First-principles data

Compound; Space group; Case; Functional; Remark; Result; experiment
WTaGe2Si2; P4/mmm; -; MACE-MPA-0 (machine-learned potential); -; volume per atom 14.8 Å³ per atom; -
AlNbC2; P3m1; -; DFT-PBE; -; "average DOS within approximately ±0.2 eV of the Fermi level 0.160 states/eV per atom; ⟨vF⟩ 4.074 10⁵ m/s"; -
Al3P2Sb; I-4m2, no. 119; -; WC; doubtful; electron effective mass 0.32 m₀; -
C15 HfZn2; -; -; DFT (r2SCAN); -; volume per atom 16.1 Å³ per atom; volume = 16.34 Å³/atom (diffraction)
ClF3Rb4; Pm-3m, no. 221; -; DFT (r2SCAN); doubtful: it includes the strain energy of another functional's geometry; enthalpy of mixing ΔH_mix from the Fm-3m end members RbCl and RbF 101.7 meV atom⁻¹; -
diamond cubic Si; -; -; DFT-PBEsol; -; volume per atom 20.1 Å³ per atom; volume = 20.02 Å³/atom (298 K, diffraction)
scandium gallium nitride (Sc2GaN3); I4/mmm, no. 139; under uniaxial strain of -4.5% in the [001] direction; DFT-PBEsol; -; average transverse strain 1.488 %; -
rutile SnO2; P42/mnm; -; rev-vdW-DF2; -; volume per atom 12.7 Å³ per atom; volume = 11.92 Å³/atom (diffraction)
rock-salt FNa; Fm-3m, no. 225; +1% biaxial strain parallel to (001), zero out-of-plane strain; GW (G₀W₀@PBE); -; calculated minimum direct band gap 10.44 eV; unstrained FNa (Fm-3m): band gap = 11.5 eV (approximate)
intermetallic CsAu; Pm-3m, no. 221; -; LDA+SOC; -; volume per atom 33.1 Å³ per atom; volume = 38.71 Å³/atom (diffraction)
magnesium cadmium telluride (MgCd2Te3); I-4m2, no. 119; -; PBE+D3; -; volume per atom 34.9 Å³ per atom; -
intermetallic TiAgGa2; P3m1, no. 156; -; DFT-PBEsol; -; softest optical mode frequency at q = 0 (negative if unstable) 38.67 cm^-1; -